First-principles data

FePb2TaO6 in C2/m by DFT (r2SCAN) => maximum spin magnetic moment on a single atom 4.140 Bohr magnetons; vs measured: FePb2TaO6 (alloy, R3m): ordered moment = 3.08 μB (for Fe, 10 K, neutron powder diffraction)
Sc<sub>2</sub>Ge<sub>2</sub>Te<sub>5</sub> in P-3m1, +0.8% (0001) biaxial strain by hybrid DFT (HSE06) => calculated direct band gap 1.061 eV
B2 CdAg by DFT-PBEsol (remark: doubtful) => mean carrier speed at the Fermi energy 14.61 10⁵ m/s
Mg<sub>2</sub>Zn<sub>3</sub>O<sub>5</sub> in Imm2, -0.5% (010) biaxial strain by rigid-ion Morse (force field) => elastic strain energy 0.377 meV per atom, average of the two in-plane principal stresses (tension taken as positive) -1.016 GPa
BaSi2 in P6/mmm, at 1.5 GPa by RPBE => lowest optical-branch frequency at the BZ center (negative for an imaginary mode) -47.59 cm-1
FeCoV<sub>2</sub>O<sub>6</sub> in P-1 by DFT (r2SCAN) => maximum spin magnetic moment on a single atom 3.750 Bohr magnetons
InGaSSe, two-dimensional crystal by DFT (LDA) => a 3.733 Å, mean distance to the closest neighbouring atom 2.473 Å, vertical height h between the lowest and highest atoms 4.972 Å, distance from indium to the closest atom in its first coordination shell 2.566 Å, longest In–X distance (X = first-shell neighbor) 2.568 Å
NbCrN in P4/nmm, -0.5% (001) biaxial strain by DFT-PBE => mean atomic volume 11.2 Å³ per atom; vs measured: unstrained NbCrN (P4/nmm): volume = 11.36 Å³/atom (diffraction)
Hf<sub>2</sub>TaTiSi<sub>4</sub> in Pm by DFT-PBEsol => theoretical density 9.232 g/cc, mean distance to the closest neighbouring atom 2.518 Å, a 5.097 Å, b 3.709 Å, cell parameter along the c axis 6.642 Å, lattice angle β of the conventional cell 90.04 deg
InS in P-6m2, +3% biaxial strain in the (0001) plane, other dimensions held by PBE+D3(BJ) => mean distance to the closest neighbouring atom 2.560 Å, distance from indium to the closest atom in its first coordination shell 2.560 Å, longest In–X distance (X = first-shell neighbor) 2.805 Å
LaPt<sub>3</sub>B in Pm-3m, at 4 GPa by PET-OMat-S (machine-learned potential) => stiffness matrix element C11 255.9 GPa, stiffness matrix element C12 138.1 GPa, stiffness matrix element C44 -17.52 GPa
NbMoN<sub>2</sub> in P-6m2, +1% (0001) biaxial strain by SevenNet-0 (machine-learned potential) => elastic strain energy 2.798 meV per atom, average of the two in-plane principal stresses (tension taken as positive) 3.950 GPa